r2SCAN predicts that alpha-magnesium antimonide has a shear modulus (Hill average) of 19.14 GPa, a Young's modulus (Hill average) of 50.43 GPa, an elastic constant C11 of 81.89 GPa, an elastic constant C12 of 39.91 GPa and an elastic constant C13 of 21.42 GPa. Measurements on it find a shear modulus of 15.7 GPa (resonant ultrasound spectroscopy) and a Young's modulus of 41 GPa (approximate value).

MACE-MPA-0+D3(BJ) (machine-learned potential) predicts that monoclinic Mg2BrCl3 in C2/m, No. 12 has a shear modulus (Hill average) of 11.85 GPa, a Young's modulus (Hill average) of 29.58 GPa, a highest zone-centre vibration of the computed cell of 333.4 cm⁻¹, an energy relative to the Cm order of 0.396 meV/atom and a Poisson's ratio (Hill average) of 0.248.

MACE-MPA-0 (machine-learned potential) gives trigonal MgGeNP in P3m1, No. 156 a shear modulus (Hill average) of 42.49 GPa, a Young's modulus (Hill average) of 111.8 GPa, an elastic constant C11 of 170.7 GPa, an elastic constant C12 of 73.46 GPa, an elastic constant C13 of 58.27 GPa and an elastic constant C33 of 190.7 GPa.

MACE-MPA-0 (machine-learned potential) predicts that rhombohedral PbB2VO6 in R-3, No. 148 has a shear modulus (Hill average) of 39.45 GPa, a Young's modulus (Hill average) of 104.3 GPa, an elastic constant C11 of 221.4 GPa, an elastic constant C12 of 81.26 GPa, an elastic constant C13 of 71.20 GPa and an elastic constant C33 of 89.11 GPa.

PET-OMat-S (machine-learned potential) gives cubic Ni3HgC in Pm-3m, No. 221 a shear modulus (Hill average) of 55.27 GPa, a Young's modulus (Hill average) of 151.1 GPa, an elastic constant C11 of 296.6 GPa, an elastic constant C12 of 136.0 GPa and an elastic constant C44 of 42.87 GPa.

SevenNet-l3i5 (machine-learned potential) predicts that rhombohedral TiMoN2 in R-3m, No. 166 has a shear modulus (Hill average) of 69.25 GPa, a Young's modulus (Hill average) of 194.9 GPa, an elastic constant C11 of 451.9 GPa, an elastic constant C12 of 305.8 GPa, an elastic constant C13 of 312.8 GPa and an elastic constant C33 of 390.8 GPa.

PET-OMat-S (machine-learned potential) gives cubic MgAg2 in Fd-3m, No. 227 a shear modulus (Hill average) of 17.47 GPa, a Young's modulus (Hill average) of 48.11 GPa, an elastic constant C11 of 77.99 GPa, an elastic constant C12 of 58.80 GPa, an elastic constant C44 of 26.08 GPa and a Poisson's ratio (Hill average) of 0.377.

PET-OMat-S (machine-learned potential) predicts that rhombohedral Al4Ta3C6 in R-3m, No. 166 has a shear modulus (Hill average) of 134.9 GPa, a Young's modulus (Hill average) of 334.4 GPa, an elastic constant C11 of 397.0 GPa, an elastic constant C12 of 146.9 GPa, an elastic constant C13 of 108.3 GPa and an elastic constant C33 of 401.6 GPa.